Calculated properties

formula & symmetry & case & method & remark & result & lab value \\
\hline
YAlCl$_6$ & C2, monoclinic & biaxially strained by -1% in the (001) plane & B3LYP & - & computed lowest direct bandgap 6.333 eV & - \\
Ge$_2$SSe$_3$ & Cm, monoclinic & - & QSGW & - & computed lowest direct bandgap 3.328 eV & - \\
Ga$_6$Al$_2$Se$_5$S$_3$ & P3m1, trigonal & under an applied pressure of 3 GPa & HSE06+D3 & - & computed lowest direct bandgap 2.432 eV & - \\
Ba$_3$Y$_2$MoO$_9$ & P$\bar{3}$m1, trigonal & - & revTPSS & - & computed lowest direct bandgap 2.174 eV & - \\
RbAuF$_6$ & R$\bar{3}$, rhombohedral & - & HSE06 & - & computed lowest direct bandgap 4.563 eV & - \\
BaCuBiS$_3$ & P2$_1$/m, monoclinic & +1.5% [010] uniaxial strain & GW (G₀W₀@r2SCAN) & - & computed lowest direct bandgap 1.404 eV & - \\
BeHg$_3$STe$_3$ & Amm2, orthorhombic & - & HSEsol & - & computed lowest direct bandgap 0.398 eV & - \\
GaSeBr$_7$ & Pc, monoclinic & +1% [100] uniaxial strain & HSE06+D3(BJ) & - & computed lowest direct bandgap 3.200 eV & - \\
InGa$_2$Al$_3$N$_6$ & P3m1, trigonal & biaxially strained by -1.5% in the (0001) plane & PBE0@PBE & - & computed lowest direct bandgap 2.927 eV & - \\
SrNiF$_6$ & R$\bar{3}$, rhombohedral & - & HSE06 & - & computed lowest direct bandgap 4.437 eV; Hill shear modulus 12.41 GPa; E$_{VRH}$ 29.75 GPa; elastic stiffness c11 31.67 GPa; elastic stiffness c12 -0.01 GPa; elastic stiffness c13 11.39 GPa & - \\
Yb$_4$Sb$_2$O & I4/mmm, tetragonal & lattice fixed to that of Eu$_4$Sb$_2$O & HSEsol & 4f levels left out & computed lowest direct bandgap 1.544 eV & - \\
In$_7$GaTe$_3$Se$_5$ & P3m1, trigonal & - & HSE06+D3 & - & computed lowest direct bandgap 0.733 eV & - \\
SbAs5S3Se6 & Cm & +3% uniaxial strain along [100], other dimensions held & HSEsol & - & computed lowest direct bandgap 0.976 eV & - \\
wurtzite gallium phosphide & P6$_3$mc, hexagonal & under an applied pressure of 6 GPa & SCAN+rVV10 & - & computed lowest direct bandgap 1.879 eV & GaP (P63mc): band gap 2.19 eV (nanostructure, film, 10 K, photoluminescence excitation) \\
Ga$_3$Al$_2$As$_5$ & I$\bar{4}$m2, tetragonal & -1.5% [100] uniaxial strain & TPSS & - & computed lowest direct bandgap 0.990 eV & Al0.40Ga0.60As (alloy, F-43m): band gap 1.92 eV (film, 296 K, band-edge photoluminescence peak energy, composition by AES) \\
ScSn2TaO6 & P4/mmm & - & HSE06 & - & computed lowest direct bandgap 2.502 eV & - \\
Sn$_2$SeTe & Pmn2$_1$, orthorhombic & - & HSE12 & - & computed lowest direct bandgap 1.315 eV & - \\
KAu2P & I-42d & +0.75% biaxial strain in the (001) plane & HSE06 & doubtful & computed lowest direct bandgap 1.549 eV; harmonic mean of the directional hole effective masses 0.387 m_e; total energy per atom referenced to zero strain 0.144 meV/atom; average of the two in-plane principal stresses (tension taken as positive) 0.134 GPa & - \\
NiGeO$_2$ & P4/nmm, tetragonal & - & MN12-L & - & computed lowest direct bandgap 0.212 eV & - \\
alpha-V2O5 & Pmmn & - & HSE06+D3(BJ) & - & computed lowest direct bandgap 3.866 eV; harmonic mean of the directional hole effective masses 3.018 m_e & smallest direct gap 2.3 eV (powder, diffuse reflectance) \\
NiAs-type MgSe & P63/mmc & - & WC & - & computed lowest direct bandgap 2.371 eV & MgSe (zinc blende, F-43m): band gap 4.05 eV (300 K) \\
SiH$_4$ (silane) & I$\bar{4}$3m, cubic & - & rVV10 & - & computed lowest direct bandgap 6.635 eV & - \\
MgTl2CdF6 & P4/mmm & at 12 GPa & M06-HF & - & computed lowest direct bandgap 11.62 eV & - \\
cubic zirconia & - & - & HSE12 & - & computed lowest direct bandgap 5.940 eV & ZrO2 (monoclinic, P21/c): smallest direct gap 5.3 eV (electron energy loss spectroscopy) \\